1. Th2VS5 (C2/c): r2SCAN magnetic moment per atom 0.00 μB per atom
2. trigonal LiBaPO4 (P31c): r2SCAN mass density 4.03 g/cm^3, formation energy with respect to competing phases 7 meV/atom, E_coh per atom 5.55 eV atom⁻¹
3. hexagonal Li2Ca (P6/mmm): r2SCAN average volume per atom 29.6 Å³ per atom [lab value: Li2Ca (Fd-3m): volume 28.94 Å³/atom (diffraction)]
4. tetragonal Lu2MgSe4 (P4122): r²SCAN+rVV10 magnetic moment per atom 0.00 μB per atom
5. rhombohedral Cs3RbSn (R-3m): r2SCAN average volume per atom 79.3 Å³ per atom
6. tetragonal CaPa2As4 (I-42d): r2SCAN average volume per atom 23.0 Å³ per atom
7. trigonal Rb2IrF6 (P-3m1): PBE magnetic moment per atom 0.11 μB per atom
8. orthorhombic HfO2 (P21212): HSE06 calculated E_g 5.77 eV [lab value: HfO2 (phase not stated): band gap 6.0 eV (gate oxide)]